Simulation summary

[a learned potential, at 300 K with vibrations, on a structure that the potential relaxed and DFT didn't] Na2CrF4 in P21/c: MLIP atomic volume at 300 K with phonon contributions = 12.89 Å³ per atom; vs experiment: volume = 12.92 Å³/atom (diffraction)
[r2SCAN+rVV10] RbNbTeO6 in P312: magnetic moment = 0.00 μ_B/atom
[GGA-PBE] ScCo2Ge in Fm-3m: calculated E_gap = 0.00 eV
[GGA-PBE] yttrium molybdate in R32: theoretical density = 2.90 g/cm3, ΔE vs. competing phases = 21 meV atom⁻¹, atomization energy per atom = 6.39 eV/atom; vs experiment: Y2Mo3O12 (tetragonal, P-421m): density = 4.79 g/cm³